Computed values

Task: estimate the HISS result for a (101) slab of Ge₃MoNb₄ (I4/mcm, No. 140) (11.3 Å film).
Answer: DOS near EF (about ±0.2 eV) 0.338 states/eV per atom

Task: estimate the DFT-HSE06 result for BaBrPSr (R3m, No. 160).
Answer: computed max. energy gap near EF 2.022 eV and computed HOMO-LUMO energy gap ΔEHL 2.022 eV

Q: What does WC give for Ba₃Po₄Sr (Pm-3m, No. 221)?
A: The average electron effective mass is 0.35 m0.

Task: estimate the DFT-HSE06 result for neutral Cu_S (5-fold site) in CuKS₃Th (Cmcm, No. 63) (36-atom cell, from the pure elements) (remark: doubtful: it includes the strain energy of another functional's geometry).
Answer: formation energy 5.03 eV

Task: estimate the DFT-r2SCAN result for AlCoLiTa (F-43m, No. 216).
Answer: bulk modulus B0 165 GPa

Task: estimate the PBEsol+U result for Se₂TbTl (R-3m, No. 166).
Answer: DOS near EF (about ±0.2 eV) 1.159 states/eV per atom, mean Fermi velocity ⟨vF⟩ 0.801 10⁵ m/s, near-EF spin polarization -95.82 % and maximum spin magnetic moment on a single atom 5.796 μB

Task: estimate the DFT-HSE06 result for AcClS (F-43m, No. 216).
Answer: computed energy gap 4.73 eV

Q: What does r2SCAN+rVV10 give for CrS₃Sb (Pnma, No. 62)?
A: The computed max. energy gap near EF is 1.121 eV and the computed HOMO-LUMO energy gap ΔEHL is 1.121 eV.
In experiments on it, the band gap is 0.9 eV (resistivity against temperature).

Task: estimate the rev-vdW-DF2 result for a neutral Ga vacancy in Hf6CuGa2 (P-62m) (27-atom cell, from the pure elements) (remark: doubtful: it includes the strain energy of another functional's geometry).
Answer: formation energy 3.15 eV

Task: estimate the DFT-HSE06 result for Te substituting for Sb in Ga4N2AsSb (P-4m2) (1 in 4) (remark: doubtful).
Answer: DOS near EF (about ±0.4 eV) 0.137 states/eV per atom

Q: What does AM05 give for Mg_Cu in Ag₂CuSbTe₄ (I-42m, No. 121) (1 in 5)?
A: The DOS near EF (about ±0.4 eV) is 0.452 states/eV per atom.

Q: What does LDA+U give for a (100) slab of CuOPU (P4/nmm, No. 129) (3.7 Å film)?
A: The DOS near EF (about ±0.2 eV) is 0.225 states/eV per atom, the near-EF spin polarization is 58.62 % and the maximum spin magnetic moment on a single atom is 1.627 μB.

Task: estimate the BEEF-vdW result for a (110) slab of AlRh₅Ti₄ (P4/mmm, No. 123) (6.2 Å film).
Answer: workfunction 4.45 eV

Q: What does GAM give for a neutral Fe vacancy (next to 8 Fe) in Fe7Pt (Im-3m) (32-atom cell, Pt-rich) (remark: doubtful: it includes the strain energy of another functional's geometry)?
A: The formation energy is 2.61 eV.

Q: What does WC give for Lu_Sr in O₄SrW (C2/c, No. 15) (1 in 4) (remark: doubtful: the moment doesn't fit the electron count, so bands are partly filled on this k-mesh)?
A: The computed max. energy gap near EF is 3.620 eV and the computed HOMO-LUMO energy gap ΔEHL is 0.000 eV.

Task: estimate the DFT-PBEsol result for Ag substituting for Ni (next to 8 Au and 4 Ni) in Ni3Au5 (Cmmm) (1 in 12) (remark: doubtful).
Answer: total spin moment per cell 0.000 μB

Q: What does DFT-r2SCAN give for the (100) surface of BaAg2GaSn (P4/nmm) (9.5 Å film)?
A: The DOS near EF (about ±0.2 eV) is 0.492 states/eV per atom.

Task: estimate the r2SCAN-L result for a (10-10) slab of Ag₅Al (P-62m, No. 189) (8.6 Å film) (remark: doubtful).
Answer: DOS near EF (about ±0.2 eV) 0.387 states/eV per atom

Q: What does DFT-r2SCAN give for a (0001) film of CrCo3 (about 8 Å thick, with Ir for the outermost Co) (remark: doubtful: the cells may be in different spin or electronic states, so their differences needn't come from the stated change)?
A: The workfunction is 5.39 eV.

Task: estimate the DFT-PBEsol result for Hg_Ga in Al₃AsGaSb₃ (R3m, No. 160) (1 in 4) (remark: doubtful).
Answer: substitutional energy 0.86 eV

Task: estimate the PET-OMat-S (machine-learned potential) result for neutral V_Zr (site 4 of 4) in Al₂ScZr₉ (P4/mmm, No. 123) (24-atom cell, from the pure elements).
Answer: formation energy 2.04 eV

Task: estimate the DFT-PBEsol result for In₄Pd (P4/nbm, No. 125).
Answer: volume 22.9 A^3/atom

Q: What does DFT-r2SCAN give for As substituting for Cu in L12 PdCu3 (Pm-3m) (16.7% As)?
A: The mean distance between the dopant and its 12 nearest neighbours is 2.635 Å and the volumetric strain based on volume per atom is 4.431 %.

Q: What does HISS give for a thin (100)-oriented layer of RhRu₅ (about 12 Å thick ({10-11} on the underlying hexagonal axes), with Ni for the outermost Ru)?
A: The computed energy gap is 0.00 eV.

Task: estimate the DFT-PBEsol result for Al₂Bi₂Ga₄PSb₃ (P1, No. 1).
Answer: E_mix (ref. Ga₄Al₂PSb₅ and Ga₄Al₂PBi₅, both R3) 1.885 meV atom⁻¹

Task: estimate the DFT-PBEsol result for a (100) slab of BFe₂Mn (I-4, No. 82) (8.3 Å film) (remark: doubtful).
Answer: workfunction 4.70 eV

Q: What does r2SCAN+SOC give for neutral V_Zn (4-fold site) in AgGa₄La₂Zn₃ (P-4m2, No. 115) (30-atom cell)?
A: The DOS near EF (about ±0.4 eV) is 0.430 states/eV per atom.

Q: What does DFT (LDA) give for a neutral H interstitial in Y2RuCoSi2 (P-4m2) (24-atom cell)?
A: The DOS near EF (about ±0.4 eV) is 0.570 states/eV per atom.

Q: What does vdW-DF3-opt2 give for a neutral H interstitial in Sc5Ge3 (Fmmm) (32-atom cell)?
A: The DOS near EF (about ±0.4 eV) is 1.018 states/eV per atom.

Task: estimate the DFT-PBEsol result for neutral Sb_As (site 1 of 6) in Al₆As₆GaSb (R3m, No. 160) (42-atom cell, from the pure elements).
Answer: formation energy 0.54 eV

Q: What does optB88-vdW give for Mg_Pd in kotulskite (PdTe) (P6₃/mmc, No. 194) (1 in 16) (remark: doubtful: it includes the strain energy of another functional's geometry)?
A: The substitutional energy is -0.65 eV.

Q: What does DFT-HSE06 give for a (100) slab of InPd₂Y₂ (P4/mbm, No. 127) (11.5 Å film)?
A: The workfunction is 3.18 eV.